Computed values

Zr3Ti3C2N4 in Cm (+3% uniaxial strain along [010]) was studied in PBEsol, where its calculated electronic band gap equals 0.00 eV.
CdMg2O6Zn3 in #146 ([0001] axis strained uniaxially by -1.2%) was studied in PBEsol (remark: without LO-TO splitting), where its highest-frequency Γ mode without LO–TO splitting equals 584 cm-1.
Within r²SCAN, Pb3HfTi2O9 in Cmmm (at 6 GPa) is found to have an a of 5.599 Å, a cell parameter along the b axis of 16.78 Å, a unit-cell edge length c of 3.983 Å, a density of 9.226 g/cc, a mean nearest-neighbour (NN) spacing of 2.079 Å and a minimum distance from O to its nearest neighbors of 1.896 Å.
In2N5Sc2Y in #44 ((001) plane strained biaxially by -2%) was studied in r²SCAN, where its mh* (harmonic average over directions) equals 0.432 m_e, its strain energy per atom equals 13.22 meV per atom and its mean biaxial stress (tension positive) equals -8.637 GPa.
Measurements on Ba2N (R-3m) find a band gap of 0 eV (metallic, no gap). Ba2N (dibarium nitride) in #166 was studied in PW91, where its calculated electronic band gap equals 0.00 eV.
Within PBE, HfO6Pb2Ti in #87 ([100] axis strained uniaxially by -1.5%) is found to have a mean atomic volume of 13.2 Å³ per atom.
Experiment gives Li2O2Pd (Immm) a = 2.975, b = 3.74, c = 9.354 Å (diffraction, on the paper's own axes). Experiment gives unstrained Li2O2Pd (Li2CuO2 type, Immm) a density of 4.85 g/cm³ (single crystal, X-ray density, single-crystal X-ray diffraction). Within PBEsol, Li2O2Pd in #71 ([010] axis strained uniaxially by -0.75%) is found to have an a of 2.989 Å, a cell parameter along the b axis of 3.748 Å, a unit-cell edge length c of 9.099 Å, a density of 4.962 g/cc, a mean nearest-neighbour (NN) spacing of 1.942 Å and a minimum distance from Li to its nearest neighbors of 1.921 Å.
HfMgO7Si2 in #5 was studied in MACE-MPA-0 (machine-learned potential) (remark: without LO-TO splitting), where its highest-frequency Γ mode without LO–TO splitting equals 1093 cm-1.